First-principles data

## CdSb6S8I4 in P-1
hybrid DFT (HSE06) results
calculated band gap: 2.14 eV

## ThBeF$_{6}$ in I$\bar{4}$
DFT (r2SCAN) results
enthalpy of formation: -4.03 eV atom⁻¹

## VPdBe in Pnma
DFT (r2SCAN) results
volume per atom: 12.2 Å^3/atom

## ReMn$_{2}$LiO$_{6}$ in R3
PBE+U results
calculated minimum direct energy gap: 1.38 eV

## Y(IO3)2Cl in R-3m
r²SCANh results
enthalpy of formation: -1.22 eV atom⁻¹

## Co$_{16}$Fe$_{9}$Si$_{7}$ in Fm$\bar{3}$m
DFT (r2SCAN) results
enthalpy of formation: -0.39 eV atom⁻¹

## Ta3Sb2O10F in R3
r²SCAN+rVV10 results
net magnetization: 0.00 μB per atom

## Si2I5 in P-1
r²SCAN+D4 results
E$_{latt}$: 140.1 kJ mol⁻¹

## Mn$_{4}$LaCsN$_{4}$ in P4/mmm
DFT (r2SCAN) results
volume per atom: 14.8 Å^3/atom

## CuBiLiO$_{4}$ in Imma
hybrid DFT (HSE06) results
calculated minimum direct energy gap: 1.82 eV

## TlCsF$_{3}$ in R$\bar{3}$
DD-r²SCANH with spin-orbit coupling results
calculated band gap: 5.13 eV

## Li6B5C7 in P-62m
DFT (PBE) results
density: 2.21 g/cm3
E$_{hull}$ (compound itself excluded from the hull): 7 meV atom⁻¹
cohesive energy per atom: 5.64 eV atom⁻¹
electronic DOS g(E$_{F}$): 0.13 per eV per atom

## FeAsS in P2$_{1}$/c
DFT (PBE) results
volume per atom: 14.4 Å^3/atom
experimental value: volume = 14.62 Å³/atom (diffraction)

## Li2Ba6Cd2S9 in P3m1
DFT (PBEsol) results
net magnetization: 0.00 μB per atom

## Li$_{2}$BO$_{2}$F in Pmc2$_{1}$
hybrid DFT (HSE06) results
enthalpy of formation: -2.66 eV atom⁻¹

## BiAgTe$_{2}$ in P2$_{1}$/m
r²SCAN+rVV10 results
volume per atom: 31.4 Å^3/atom
experimental value: BiAgTe2 (P-3m1): volume = 29.89 Å³/atom (diffraction)